BaPtSi in P213
functional: DFT-r2SCAN
share of sunlight that a flat surface absorbs: 53 %
plasmonic quality −ε1/ε2 at 532 nm: 0.00
reflectance at 532 nm: 45 %
transmittance of daylight through a film 10 nm thick: 29 %
contrast of the reflectance between polarisations at 532 nm: 0 points

PtBe$_4$C in P4/mmm
functional: r2SCAN+rVV10
volume: 9 Å³ per atom

BaNbO$_2$N in Pmc2$_1$
functional: DFT-HSE06
calculated least direct gap: 3.00 eV
density: 6.38 g/cm³
energy above competing phases: -32 meV/atom

AgZn$_2$InSe$_4$ in I$\bar{4}$2m
functional: DFT-HSE06
calculated least direct gap: 1.49 eV

KVW$_2$O$_9$ in Cmm2
functional: DFT-HSE06
calculated least direct gap: 3.46 eV

Zn2VN3 in Cmc21
functional: DFT-r2SCAN
calculated least direct gap: 1.63 eV
experimental value: Zn2VN3 (alloy, P63mc): band gap = 2.15 eV (film, optical transmittance edge)

Mg$_2$B$_2$O$_5$ in P$\bar{1}$, gap: G0W0
functional: the Bethe-Salpeter equation (on r2SCAN's bands)
binding energy of the lowest singlet exciton by the Bethe-Salpeter equation: 1.516 eV
height of the first bright exciton above the lowest singlet: 559 meV
separation of the lowest singlet from the first that isn't dark: 4 meV
total oscillator strength of the first bright exciton: 0.68 per nm³
best-polarised oscillator strength of the first bright exciton: 2.0 per nm³
height of the lowest singlet exciton above the lowest triplet: 199.7 meV

Cs$_2$HfCl$_6$ in P$\bar{3}$m1
functional: DFT-HSE06
calculated least direct gap: 5.55 eV
experimental value: Cs2HfCl6 (Fm-3m): optical gap = 5.6 eV (powder, photoluminescence excitation maximum of the intrinsic 375 nm emission)

SnWO$_4$ in C2/c
functional: DFT-r2SCAN
density: 6.82 g/cm³
energy above competing phases: 74 meV/atom
cohesive energy: 5.71 eV/atom

LuPdZn in P$\bar{6}$2m
functional: linear response in PBEsol
electron-phonon coupling λ: 0.60

BN in Imm2
functional: DFT-r2SCAN
electronic permittivity: 3.36
experimental value: BN (F-43m): electronic permittivity = 4.5

CsSrInSe$_3$ in Cmcm, element: Cs
functional: a learned potential, harmonic, on a structure that the potential relaxed and DFT didn't
lowest optical phonon at Γ (negative if imaginary) by a learned potential: 21 cm⁻¹
highest phonon at Γ without the LO shift by a learned potential: 251 cm⁻¹
lowest phonon among the waves that double the cell (negative if imaginary) by a learned potential: -19 cm⁻¹
most imaginary phonon (negative, or 0 if there is none) by a learned potential: -19 cm⁻¹
top of the phonon spectrum by a learned potential: 258 cm⁻¹